Computed values

[rSCAN] bcc elemental iron (space group Im-3m): density of states within about 0.2 eV of the Fermi energy = 0.760 states/eV per atom, mean Fermi velocity ⟨vF⟩ = 4.410 10⁵ m/s, spin polarization P close to the Fermi level = -68.07 %, Voigt–Reuss–Hill shear modulus = 61.93 GPa, Hill-averaged Young's modulus = 167.3 GPa, single-crystal elastic constant C11 = 229.4 GPa [experimental value: shear modulus 82 GPa (polycrystal, electrolytic), Young's modulus 211 GPa (bcc), C11 237 GPa (α, single crystal)]
[PBE] ordered PbZr0.5Ti0.5O3 (space group Imm2) (remark: doubtful: the cell's symmetry or starting geometry may have kept it from a lower structure): harmonic average of the effective mass of holes over crystal directions = 0.502 m_e
[Stillinger-Weber (force field)] ordered Zn0.5Hg0.5S0.5Se0.5 (space group R3m), -0.5% (0001) biaxial strain: volume per atom = 23.9 Å³/atom
[r²SCAN] ordered AlP0.75As0.25 (space group Pm): polycrystalline longitudinal elastic wave velocity vl = 7.488 km s⁻¹, vt (polycrystal) = 4.245 km s⁻¹, Debye temperature (elastic) = 508.9 K
[r²SCAN] PrNi2B2C (space group I4/mmm): net magnetization = 0.37 μB per atom
[PBEsol] La3Ni2 (space group R-3): density of states within about 0.4 eV of the Fermi energy = 1.055 states/eV per atom
[PBEsol] GaY2BN4 (space group P3m1) (remark: without LO-TO splitting): ω_max(Γ) = 1129 cm^-1
[PET-MAD-S 1.6+D3(BJ) (machine-learned potential)] 2H-tungsten(IV) selenide, +1% (0001) biaxial strain (remark: without LO-TO splitting): ω_max(Γ) = 309 cm^-1 [experimental value: unstrained WSe2 (P63/mmc): highest zone-centre phonon 310 cm⁻¹ (resonant Raman scattering)]